Computed values

1. Cu9Sc5Se12 in P31m: r2SCAN+rVV10 formation energy per atom -0.99 eV atom⁻¹
2. In3TaSe4 in I-43m: B3LYP formation energy per atom -0.71 eV atom⁻¹
3. B2 AgCd: r2SCAN+rVV10 formation energy per atom -0.07 eV atom⁻¹; vs expt.: formation enthalpy -18 kJ/mol, or -0.093 eV/atom
4. NaAg3Ti2Se6 in P1: r2SCAN+rVV10 formation energy per atom -0.81 eV atom⁻¹
5. LaHfN2 in R-3m: DFT-r2SCAN formation energy per atom -1.78 eV atom⁻¹
6. Sc3MgC in Pm-3m: DFT (LDA) formation energy per atom -0.34 eV atom⁻¹
7. Pb7Mn2Si6O21 in R32: DFT-r2SCAN formation energy per atom -2.26 eV atom⁻¹
8. platinum(II) iodide in Im-3m: DFT-r2SCAN formation energy per atom -0.11 eV atom⁻¹; vs expt.: PtI2 (phase not stated): formation enthalpy -17.15 kJ/mol (298 K)
9. Zn4In2O7 in P6_3/mmc: r2SCAN+rVV10 formation energy per atom -1.68 eV atom⁻¹
10. KVMoO6 in Cc: DFT-r2SCAN formation energy per atom -2.33 eV atom⁻¹
11. PtSn2Se6 in R-3: HSE06+D3 formation energy per atom -0.47 eV atom⁻¹
12. HfPtBi in F-43m: r2SCAN+rVV10 formation energy per atom -0.50 eV atom⁻¹